[PET-OMAD-S (machine-learned potential)] K₂Na₂HgAs₂ (space group R3̄m): volume per atom = 32.8 Å³ per atom
[AM05] ordered Sn₀.₂₅Ge₀.₇₅S₀.₂₅Se₀.₇₅ (space group Pm): volume per atom = 23.4 Å³ per atom
[MACE-MPA-0 (machine-learned potential)] ScMn₂C₂ (space group Fddd): volume per atom = 10.6 Å³ per atom
[DFT-PBEsol] TiV₃Mo₈ (space group P4̄m2): volume per atom = 15.9 Å³ per atom
[SevenNet-0 (machine-learned potential)] Lu₂V₃O₈ (space group C2/m): volume per atom = 12.1 Å³ per atom
[DFT-HSE06] RbSnInCl₆ (space group P312): volume per atom = 34.7 Å³ per atom
[DFT-PBEsol] Ta₂Nb₂Ru (space group I4/mmm): volume per atom = 16.6 Å³ per atom
[SevenNet-l3i5 (machine-learned potential)] Sc₅CoGa₄ (space group P4/mmm): volume per atom = 18.2 Å³ per atom
[PET-OMat-S (machine-learned potential)] dipotassium ditelluride (KTe) (space group P6₃/mmc): volume per atom = 42.9 Å³ per atom [measured: volume = 42.70 Å³/atom (diffraction)]
[DFT-PBEsol] ZnSiO3 (space group Pnc2): volume per atom = 8.7 Å³ per atom [measured: ZnSiO3 (C2/c): volume = 11.05 Å³/atom (diffraction)]
[PET-MAD-S 1.6 (machine-learned potential)] ordered Hf₂Sb₀.₂₅As₀.₇₅ (space group Amm2): volume per atom = 19.7 Å³ per atom
[MACE-MPA-0+D3(BJ) (machine-learned potential)] Ga2SeS (space group P2/m): volume per atom = 23.5 Å³ per atom